DFT results

Crystal, Symmetry, Method, Remark, Volume [Å³/atom], lab value
Ti5Co4Al, P4/mmm, EAM (force field), doubtful: it relaxed to a cell whose proportions differ from the given one's by over 8%, 15, -
δ-MoN, P63mc, r²SCAN, -, 10, volume = 10.01 Å³/atom (diffraction)
Cs3Rb2AuBiSb, R3m, r²SCAN, -, 44, -
Sc4ZrTaCo6, I4/mmm, SevenNet-0 (machine-learned potential), -, 15, -